Computed values

## 15R-SiC, +1.6% [1-100] uniaxial strain
PET-OMAD-S (machine-learned potential) results
volume: 10.5 Å³/atom
experiment: unstrained SiC (P3m1): volume = 10.34 Å³/atom (diffraction)

## LaCuAuGe2 (I-4m2)
PBEsol+D3(BJ) results
volume: 18.4 Å³/atom

## Cr2Co3Ir3 (Fmmm, no. 69), +1.5% [100] uniaxial strain
DFT (PBEsol) results
remark: doubtful
volume: 12.1 Å³/atom

## VIrCoSn (F-43m, no. 216)
SOGGA results
volume: 14.3 Å³/atom

## CuAu-type NbIr, +2% [001] uniaxial strain
hybrid DFT (HSE06) results
volume: 15.7 Å³/atom
experiment: unstrained NbIr (P4/mmm): volume = 15.66 Å³/atom (diffraction)

## KCdCoF6 (Imma)
PBE+U results
volume: 15.4 Å³/atom

## Li2MgNi3H9 (P-3m1), -1.5% biaxial strain in the (0001) plane
DFT (PBEsol) results
volume: 6.7 Å³/atom

## CaPbSn2O6 (Fm-3m, no. 225)
DFT (PBEsol) results
volume: 13.3 Å³/atom

## Pd2AuIn (P4/mmm, no. 123)
hybrid DFT (HSE06) results
volume: 16.6 Å³/atom

## Pb3Ge5Se2Te6 (Cm, no. 8), +0.5% [100] uniaxial strain
DFT (r2SCAN) results
volume: 29.9 Å³/atom

## CaSn2Bi2 (R-3m, no. 166), under biaxial strain of -2% in the (10-10) plane
PET-OMAD-S (machine-learned potential) results
volume: 30.8 Å³/atom

## TiCr2AlC2 (P6_3/mmc, no. 194), +2% [0001] uniaxial strain
MACE-MPA-0 (machine-learned potential) results
volume: 10.8 Å³/atom

## Ni3Au2AgGa2 (Amm2, no. 38)
DFT (r2SCAN) results
volume: 14.1 Å³/atom

## Ti2NbMo5 (P42/mmc)
PET-OMAD-S (machine-learned potential) results
volume: 15.5 Å³/atom

## Co4Al3Si (R3, no. 146)
hybrid DFT (HSE06) results
volume: 11.3 Å³/atom

## NbCo2Ag (Fm-3m, no. 225)
DFT (PBEsol) results
volume: 13.2 Å³/atom